Computed values

pyrite-type PtSb2 (Pa-3) by GGA-PBE => atomic volume 23.7 Å³/atom; vs experiment: volume = 22.28 Å³/atom (diffraction)
PdCuAuGe (F-43m, no. 216), at 5 GPa by GGA-PBE => atomic volume 15.1 Å³/atom
ZrTaC2 (Pmmm, no. 47) by GGA-PBE => atomic volume 12.8 Å³/atom
Zr3SnS8 (Imm2, no. 44) by r2SCAN+D3(BJ)-ATM => atomic volume 22.8 Å³/atom
La2NiSnO6 (Fm-3m, no. 225), at 10 GPa by GGA-PBE => atomic volume 12.2 Å³/atom
ZrTi3O8 (Cm, no. 8), +3% biaxial strain in the (010) plane by GGA-PBEsol => atomic volume 12.5 Å³/atom
MgSnN2 (P3m1) by GGA-PBEsol => atomic volume 14.0 Å³/atom
Hf3ZrO8 (P-4m2, no. 115) by GGA-PBEsol => atomic volume 10.9 Å³/atom